Simulation summary

When As2 S1 Sc3 (P-3m1, No. 164) (+3.6% biaxial strain in the (0001) plane) is calculated with LDA, the volume per atom is 19.1 A^3/atom.

We ran PBEsol on chalcopyrite ZnSiAs2 (at 0.5 GPa) and found that its volume per atom is 21.2 A^3/atom.

When Ca4 Cd1 Se6 Sr1 (C2/m, No. 12) (-2.4% biaxial strain in the (010) plane) is calculated with PBEsol, the volume per atom is 24.8 A^3/atom.

When Li3Te (Pm-3m) is calculated with HSE06, the volume per atom is 18.0 A^3/atom.

When Au9 Hf2 Ti1 (P-3m1, No. 164) is calculated with r2SCAN, the volume per atom is 18.2 A^3/atom.

We ran r2SCAN+D4 on Ba2 F1 N1 (R-3m, No. 166) (+2.4% biaxial strain in the (0001) plane) and found that its volume per atom is 23.3 A^3/atom.

When Cd1 O6 Pb1 Te1 (P312, No. 149) is calculated with r2SCAN, the volume per atom is 13.5 A^3/atom.

When HfTiVN3 (P3m1) (+1.6% biaxial strain in the (0001) plane) is calculated with PET-OMat-S (machine-learned potential), the volume per atom is 10.3 A^3/atom.

In the lab, Ca1 O1 (Fm-3m) shows a volume of 13.97 Å³/atom (293 K, diffraction). We ran AFQMC on Ca1 O1 (Pm-3m, No. 221) and found that its volume per atom is 12.3 A^3/atom.

We ran HSE06 on Co4 Ni1 Ru3 (C222, No. 21) (remark: doubtful) and found that its volume per atom is 12.7 A^3/atom.

We ran MS0 on Al2 Ba1 Ga2 Pb1 Se8 (P422, No. 89) and found that its volume per atom is 28.2 A^3/atom.

When LaFe2P2 (I4/mmm) (at 6 GPa) is calculated with PBEsol, the volume per atom is 14.6 A^3/atom.